## Sc3S4 (space group C2/m), -1.5% biaxial strain in the (010) plane
DFT-r2SCAN results
atomic volume: 19.8 Å³ per atom

## La4Ru3Cu (space group #25)
PET-OMat-S (machine-learned potential) results
atomic volume: 24.0 Å³ per atom

## YSc2Te3 (space group #164)
MACE-MPA-0 (machine-learned potential) results
atomic volume: 26.9 Å³ per atom

## Ba2TiSnO6 (space group #123)
DFT-PBEsol results
atomic volume: 13.3 Å³ per atom

## titanium(IV) oxide(B), +0.5% [100] uniaxial strain
rigid-ion Morse (force field) results
remark: doubtful: it relaxed to a cell whose proportions differ from the given one's by over 8%
atomic volume: 12.3 Å³ per atom
experiment: unstrained TiO2 (P42/mnm): volume = 10.39 Å³/atom (300 K, diffraction)

## WMoRuCu (space group Pmm2), at 7.5 GPa
DFT-r2SCAN results
atomic volume: 13.9 Å³ per atom

## Sn3PtS7Te (space group R3m)
MACE-MPA-0 (machine-learned potential) results
atomic volume: 24.8 Å³ per atom

## Pt2Ni3Pb4 (space group #156), pressure: 9 GPa
DFT-HSE06 results
atomic volume: 17.6 Å³ per atom

## Ca2IrAlO6 (space group #12)
DFT-r2SCAN results
atomic volume: 10.9 Å³ per atom

## CuMnO2 (space group P-1), +1% uniaxial strain along [100]
DFT-HSE06 results
atomic volume: 11.7 Å³ per atom
experiment: unstrained CuMnO2 (C2/m): volume = 11.38 Å³/atom (diffraction)

## In3TiSn2O6 (space group C2/c)
MACE-MPA-0 (machine-learned potential) results
atomic volume: 15.8 Å³ per atom

## La5Sn4 (space group #12)
DFT-PBEsol results
atomic volume: 31.5 Å³ per atom
experiment: La5Sn4 (Pnma): volume = 32.83 Å³/atom (diffraction)

## Ti4PtSe10 (space group #164)
rev-vdW-DF2 results
atomic volume: 21.6 Å³ per atom

## neon (Ne) (space group #225)
HSE06+D3 results
remark: doubtful: two programs disagree under rVV10
atomic volume: 18.1 Å³ per atom

## Sr3Ru2FeO9 (space group Cmcm)
PBE+U results
atomic volume: 12.7 Å³ per atom

## Tc3Si2Te6 (space group P-31c)
DFT-PBEsol results
atomic volume: 22.8 Å³ per atom

## Co7Ge (space group #225)
DFT-r2SCAN results
atomic volume: 11.2 Å³ per atom

## Ge7Se6Te (space group #12), pressure: 6 GPa
DFT-r2SCAN results
atomic volume: 21.0 Å³ per atom

## NbAgCu4 (space group #216)
DFT-PBEsol results
atomic volume: 13.1 Å³ per atom

## Al5Sb3Se3 (space group Pmm2), +0.8% uniaxial strain along [010]
DFT-r2SCAN results
atomic volume: 28.6 Å³ per atom

## In2SnSi3O11 (space group #1)
r²SCAN+D3(BJ) results
atomic volume: 13.9 Å³ per atom

## TiB4 (space group #71)
DFT-PBEsol results
atomic volume: 8.4 Å³ per atom

## La4Pt2Pd2As3P (space group #8), Imm2-ordered
DFT-PBEsol results
atomic volume: 21.5 Å³ per atom

## KPdF6 (space group #166)
DFT-PBEsol results
atomic volume: 14.6 Å³ per atom

## Hf4TaNbSe6Te6 (space group #1)
r²SCAN+rVV10 results
atomic volume: 27.1 Å³ per atom

## TiRu6Si5 (space group #65), -1% [010] uniaxial strain
MACE-MPA-0 (machine-learned potential) results
atomic volume: 12.8 Å³ per atom

## C27H22N2O (space group P-1), at 3 GPa
r²SCAN+D3(BJ) results
remark: doubtful: the cell isn't fully relaxed
atomic volume: 7.7 Å³ per atom
experiment: C27H22N2O (P-1) at ambient pressure: volume = 9.21 Å³/atom (110 K, diffraction)

## SnNi3Au3In3 (space group P3m1)
SevenNet-l3i5 (machine-learned potential) results
atomic volume: 19.8 Å³ per atom

## Rb2SrCaAsP (space group #6)
DFT-HSE06 results
atomic volume: 36.4 Å³ per atom

## Ga2TaPO8 (space group #65), pressure: 6 GPa
PET-OMat-S (machine-learned potential) results
atomic volume: 9.8 Å³ per atom

## C14H10N4O4 (space group #2)
rVV10 results
atomic volume: 10.2 Å³ per atom
experiment: volume = 10.53 Å³/atom (298 K, diffraction)

## Al3Se2S (space group #156), pressure: 3 GPa
r²SCAN+D3(BJ) results
atomic volume: 22.0 Å³ per atom